SnHf2Se5Te (Cm, monoclinic) was studied in PBEsol (remark: doubtful: it includes the strain energy of another functional's geometry), where its formation energy equals -0.9 eV per atom.

As measured, unstrained SiO2 (amorphous) has an electronic permittivity of 2.15 (high-frequency dielectric constant). As measured, unstrained SiO2 (coesite, monoclinic, C2/c) has a refractive index of 1.599 (at 589 nm). Within r2SCAN, coesite (silicon(IV) oxide) (C2/c, monoclinic) (+1% biaxial strain in the (010) plane, other dimensions held) is found to have a lowest optical phonon at the zone centre (negative if imaginary) of 75.03 cm⁻¹, a mean electronic relative permittivity of 2.524 and a long-wavelength refractive index (mean over directions) of 1.589.

Within PET-OMat-S (machine-learned potential), Y2CuTe (yttrium copper telluride) (R3m, rhombohedral) is found to have a lowest optical phonon at the zone centre (negative if imaginary) of 102.5 cm⁻¹.

In4CuSb4S (R3m, rhombohedral) was studied in r2SCAN, where its formation energy equals -0.1 eV per atom.

Within r2SCAN, Al2Ga2N3P (Cmm2, orthorhombic) (+1.5% biaxial strain in the (001) plane) (remark: without LO-TO splitting) is found to have a highest zone-center phonon frequency of 603 cm⁻¹.

In the lab, BN (P63/mmc) shows a volume of 9.04 Å³/atom (diffraction). h-boron nitride was studied in rVV10, where its volume equals 9 Å³ per atom.

Na3N (Pm-3m) was studied in r2SCAN (remark: without LO-TO splitting), where its highest zone-center phonon frequency equals 387 cm⁻¹.

Zr2AuAg (P4mm) was studied in r2SCAN, where its resistivity at 300 K equals 17 μΩ cm.

Within PET-OMat-S (machine-learned potential), Al2InP2Sb (Cm, monoclinic) is found to have a transverse speed of sound in a polycrystal of 2.848 km/s and an elastic Debye temperature of 321.0 K.

Within r2SCAN, GaAu2Cu9 intermetallic (P-3m1, trigonal) is found to have a density of states within about 0.4 eV of the Fermi level of 0.300 states/eV per atom.

Y2CuGa (Fm-3m) was studied in PBEsol, where its elastic constant C44 equals 43.52 GPa, its Poisson's ratio (Hill average) equals 0.290, its longitudinal speed of sound in a polycrystal equals 4.514 km/s, its transverse speed of sound in a polycrystal equals 2.454 km/s and its elastic Debye temperature equals 294.2 K.

SrMg5As4 (strontium magnesium arsenide) (P-3m1, trigonal) was studied in r2SCAN, where its hole mass (harmonic mean over directions) equals 0.270 m_e.

GaIn5Sb5As (P3m1, trigonal) was studied in revM06, where its theoretical smallest direct gap equals 1.363 eV.

Na4H2O2BrCl (Pm, monoclinic) (-1% uniaxial strain along [010]) was studied in PET-OMat-S (machine-learned potential), where its energy relative to the unstrained cell equals 0.300 meV/atom and its uniaxial stress, positive in tension equals -0.581 GPa.

Within WC, YPb2 (Cmcm) is found to have a density of states within about 0.2 eV of the Fermi level of 0.494 states/eV per atom.

Within HSE12s, B2 RhGa (Pm-3m) (remark: without LO-TO splitting) is found to have a highest zone-center phonon frequency of 190 cm⁻¹.